Calculated properties

| crystal | space group | theory | volume [Å³ per atom] | expt. |
|---|---|---|---|---|
| alpha-BaHf(PO4)2 | - | r2SCAN | 15 | - |
| SrCoF6 | R-3 | r2SCAN+U | 14 | - |
| ThIr2B2 | Fddd | PBEsol | 15 | - |
| Mn5Fe4Al3 | C2/m | r2SCAN | 13 | - |
| dittmarite-type KMnPO4·H2O | - | r2SCAN+U+rVV10 | 11 | - |
| monoclinic LaAcAg2As4 | No. 8 | r2SCAN | 24 | - |
| Rb2PdCl4 | P4/mmm | HSEsol | 32 | - |
| rhombohedral Bi2O3 | No. 167 | rev-vdW-DF2 | 16 | Bi2O3 (P-421c): volume 16.91 Å³/atom (diffraction) |
| Na2BaSi2O6 | P21 | r2SCAN | 14 | volume 14.02 Å³/atom (diffraction) |
| tetragonal NiCu2Zn | No. 119 | r2SCAN | 12 | NiCu2Zn (P4/mmm): volume 12.01 Å³/atom (diffraction) |
| monoclinic RuOF3 | No. 9 | r2SCAN | 12 | - |
| calcium ferrite-type NaV2O4 | - | r2SCAN+U | 10 | NaV2O4 (C2/c): volume 11.58 Å³/atom (293 K, diffraction) |